DFT results

* Au5Ni (P4/mmm): MACE-MPA-0 (machine-learned potential) lowest optical phonon frequency at Γ (imaginary shown as negative) 38.03 cm^-1
* AlHgIrTi (F-43m): PET-OMat-S (machine-learned potential) lowest optical phonon frequency at Γ (imaginary shown as negative) 61.51 cm^-1
* Au2MgGeS2Se2 (C2): DFT-PBEsol lowest optical phonon frequency at Γ (imaginary shown as negative) 42.27 cm^-1
* NbTiHf2N (P4/mmm): SevenNet-0 (machine-learned potential) lowest optical phonon frequency at Γ (imaginary shown as negative) 33.95 cm^-1
* Zn4RhSc (F-43m), uniaxial [001] strain of +2.4%, laterally clamped: DFT (r2SCAN) lowest optical phonon frequency at Γ (imaginary shown as negative) 91.44 cm^-1
* NbCoSi (F-43m): DFT (r2SCAN) lowest optical phonon frequency at Γ (imaginary shown as negative) 289.9 cm^-1, lattice thermal conductivity at 300 K, averaged over x, y and z 37.94 W/m-K, average κ_L at 300 K (isotopically pure) 38.15 W/m-K
* Zr4N (Pm-3m): DFT-PBEsol lowest optical phonon frequency at Γ (imaginary shown as negative) 166.8 cm^-1
* HfTiZnIn (P4mm), +2.4% biaxial strain in the (001) plane: DFT-PBEsol (remark: doubtful: differences from other cells or methods may come from unequal k-meshes, smearings or other settings) lowest optical phonon frequency at Γ (imaginary shown as negative) 98.22 cm^-1
* wurtzite CdTe (P63mc), under 2 GPa pressure: DFT (r2SCAN) lowest optical phonon frequency at Γ (imaginary shown as negative) 23.89 cm^-1, lattice thermal conductivity at 300 K, averaged over x, y and z 4.314 W/m-K, lattice thermal conductivity κ_⊥ (normal to c) at 300 K 4.018 W/m-K, average κ_L at 300 K (isotopically pure) 4.389 W/m-K [measured: CdTe (F-43m) at ambient pressure: thermal conductivity 6.2 W/(m K), thermal conductivity 7.5 W/(m K) (300 K)]
* NaZnP (P63/mmc): DFT-PBEsol lowest optical phonon frequency at Γ (imaginary shown as negative) 68.66 cm^-1, lattice thermal conductivity at 300 K, averaged over x, y and z 4.222 W/m-K, lattice thermal conductivity κ_⊥ (normal to c) at 300 K 5.627 W/m-K, phonon thermal conductivity along the c-axis at 300 K 1.412 W/m-K, average κ_L at 300 K (isotopically pure) 4.325 W/m-K
* SnCu6Sb (Fm-3m): PET-OMat-S (machine-learned potential) lowest optical phonon frequency at Γ (imaginary shown as negative) 63.66 cm^-1
* FePtF6 (R-3): DFT (r2SCAN) lowest optical phonon frequency at Γ (imaginary shown as negative) -385.9 cm^-1
* CaMg2BN3 (P63/mmc): DFT (r2SCAN) lowest optical phonon frequency at Γ (imaginary shown as negative) 44.97 cm^-1
* SnZn3Te4 (I-42m): DFT (LDA) lowest optical phonon frequency at Γ (imaginary shown as negative) 23.56 cm^-1
* LaBrI2 (Cmcm): rVV10 lowest optical phonon frequency at Γ (imaginary shown as negative) 47.45 cm^-1
* Rb2HgSe (Fm-3m): vdW-DF2 lowest optical phonon frequency at Γ (imaginary shown as negative) 58.43 cm^-1
* ZnAgMgSr (R3m): hybrid DFT (HSE06) lowest optical phonon frequency at Γ (imaginary shown as negative) 72.95 cm^-1
* hcp Fe: DFT (r2SCAN) lowest optical phonon frequency at Γ (imaginary shown as negative) 244.3 cm^-1
* Ga2Al2BAs5 (R3m), +1.5% biaxial strain in the (10-10) plane: PET-OMat-S+D3(BJ) (machine-learned potential) lowest optical phonon frequency at Γ (imaginary shown as negative) 43.29 cm^-1
* AcF2I (P-3m1), -1.6% strain applied along the [1-100] axis: HSE06+D3(BJ) lowest optical phonon frequency at Γ (imaginary shown as negative) 35.89 cm^-1
* ZnPbRb2F6 (Fm-3m), under 2.5 GPa pressure: DFT (r2SCAN) lowest optical phonon frequency at Γ (imaginary shown as negative) -62.82 cm^-1, orientationally averaged electronic relative permittivity ε_r,∞ 2.567, isotropically averaged refractive index n(λ → ∞) 1.602, extraordinary minus ordinary refractive index 0.000
* AuPdBa2P2 (P-6m2), under 4 GPa pressure: DFT-PBEsol lowest optical phonon frequency at Γ (imaginary shown as negative) 69.10 cm^-1
* Al4P3As (I-42m): DFT-PBEsol lowest optical phonon frequency at Γ (imaginary shown as negative) 119.5 cm^-1, orientationally averaged electronic relative permittivity ε_r,∞ 8.618, lattice thermal conductivity at 300 K, averaged over x, y and z 39.58 W/m-K, lattice thermal conductivity κ_⊥ (normal to c) at 300 K 40.52 W/m-K, phonon thermal conductivity along the c-axis at 300 K 37.70 W/m-K, average κ_L at 300 K (isotopically pure) 39.58 W/m-K
* NbTaSnO6 (Cm): Hartree-Fock (remark: doubtful: it relaxed to a cell whose proportions differ from the given one's by over 8%) lowest optical phonon frequency at Γ (imaginary shown as negative) -78.55 cm^-1